formula & symmetry & system & method & atomic volume [Å^3/atom] & lab value \\
\hline
As1 In2 Li1 S2 & I-4m2 & - & N12 & 24.1 & - \\
cubic calcium metagermanate perovskite & Pm-3m & - & PBEsol & 10.4 & CaGeO3 (Pnma): volume 10.32 Å³/atom (diffraction) \\
TaTiSi4 & P2/c & 2 + 2 superlattice & PET-OMat-S (machine-learned potential) & 14.4 & - \\
Cu2 Ni3 Pt3 Rh2 Ta2 & R3m & 2 + 2 superlattice & r2SCAN & 13.9 & - \\
Ag1 Cu1 N4 P2 & I-4 & 1 + 1 superlattice & PET-OMat-S+D3(BJ) (machine-learned potential) & 10.3 & - \\
SrLiSbTe3 & P21/m & - & HSE06 & 31.9 & - \\
BiInAsP & R3m & 4 + 4 superlattice & PET-OMAD-S (machine-learned potential) & 23.4 & - \\
B19 WIr & - & - & AM05 & 14.5 & volume 14.78 Å³/atom (diffraction) \\
Co1 Pt2 W1 & Cmcm & - & SevenNet-l3i5 (machine-learned potential) & 14.4 & - \\
Ag1 Si1 Y1 & P6$_{3}$/mmc & - & r2SCAN+SOC & 20.7 & - \\
TiMgGa & P63/mmc & - & LDA & 16.2 & - \\
H2 In2 S1 Se1 & P-1 & 2 + 2 superlattice & r2SCAN+D3(BJ) & 23.3 & - \\
Ga4 S2 Se1 Te1 & P3m1 & 2 + 2 superlattice & HSE06+D3 & 25.0 & - \\
VAgAu & C2/m & 2 + 2 superlattice & PBEsol & 15.8 & - \\
Al1 Ga1 Te3 & Pmm2 & 2 + 2 superlattice & PBEsol & 34.6 & - \\
C3 Cd1 Mg1 & P2/m & 1 + 1 superlattice & r2SCAN & 12.2 & - \\
Pd1 Pt1 Si1 & P4/nmm & - & N12 & 14.7 & - \\
As1 In1 Na1 & C2/m & - & SevenNet-0 (machine-learned potential) & 27.8 & - \\
cubic CaZrO3 & Pm-3m & - & MACE-MPA-0 (machine-learned potential) & 14.4 & volume 12.99 Å³/atom (diffraction) \\
LaNbVSi2C & P4/mmm & 2 + 2 superlattice & MACE-MPA-0 (machine-learned potential) & 16.7 & - \\
ordered Cd$_{0.5}$Hg$_{0.5}$Te & P3m1 & 3 + 3 superlattice & PBEsol & 34.5 & - \\
Fe2 Nb1 Ni4 Ta1 & Pmma & 2 + 2 superlattice & PBEsol & 11.8 & - \\
As4 Be1 Ge1 Hg1 Si1 & P2 & 2 + 2 superlattice & PBEsol & 21.8 & - \\
germanium(IV) sulfide & I-42d & - & HSE06 & 24.6 & volume 22.88 Å³/atom (diffraction) \\
Cd1 In1 Pt10 & Cmmm & 1 + 1 superlattice & SevenNet-0 (machine-learned potential) & 16.4 & - \\
TaTiW2 & P4/mmm & 1 + 1 superlattice & LDA & 15.6 & - \\
As1 P1 Si1 Zn1 & I2$_{1}$2$_{1}$2$_{1}$ & 1 + 1 superlattice & PET-OMAD-S+D3(BJ) (machine-learned potential) & 19.4 & - \\
LiPdCu6 & P4/nmm & 2 + 2 superlattice & r2SCAN+SOC & 12.0 & - \\
Ag1 Au1 C4 Rb2 & P-4m2 & 2 + 2 superlattice & HSE06 & 28.2 & - \\
Co2FeGa & Fm-3m & - & LDA & 10.8 & volume 11.80 Å³/atom (diffraction) \\
InAu2Bi & Amm2 & - & r2SCAN & 23.0 & - \\
Ag1 Mo1 Ru4 Ti2 & P4/mmm & - & r2SCAN & 14.8 & - \\